First-principles data

LiN in Immm, orthorhombic / r2SCAN / D_calc 1.95 g/cc / ΔE vs. competing phases -42 meV/atom / cohesive energy of the solid 3.57 eV per atom / DOS at EF 0.18 per eV per atom
AgPdF4 in C2/m / r2SCAN / maximum magnetic moment on an individual atom 0.62 μ_B / magnetic polarization J 0.00 T / energy of the lowest non-ferromagnetic order relative to the ferromagnetic state -17 meV per magnetic atom
Sr₂InTaO₆ in P2₁/m, monoclinic / r2SCAN / E_f -3.0 eV per atom
Ni7O8 in Cmmm / r2SCAN+U / E_f -1.1 eV per atom
Nb₂W₂Co₃ in P6/mmm, hexagonal / r2SCAN / maximum magnetic moment on an individual atom 1.62 μ_B / magnetic polarization J 0.00 T / abs((N_↑ − N_↓)/(N_↑ + N_↓)) at EF 0.0 % / energy of the lowest non-ferromagnetic order relative to the ferromagnetic state -39.7 meV per magnetic atom
brannerite UTi₂O₆ / r2SCAN+rVV10 / volume 12 Å^3/atom; vs experiment: volume 12.45 Å³/atom (diffraction)
cesium tin bromide in Im-3, cubic / r2SCAN+rVV10 / E_f -1.4 eV per atom
Ba₄Ca₅P₆ in P31m, trigonal / HSE06 / theoretical electronic band gap 2.1 eV
PdIBr in Pmn2₁, orthorhombic / HSEsol / E_f -0.4 eV per atom
Ru2NbAl in Fm-3m / r2SCAN / shear modulus G 135 GPa / Young modulus 343 GPa
RbSrAs in P4/nmm / r2SCAN / E_f -1.0 eV per atom
CuHf₂N₃ in Cmc2₁, orthorhombic / HSE06 / magnetic moment per atom 0.0 Bohr magnetons per atom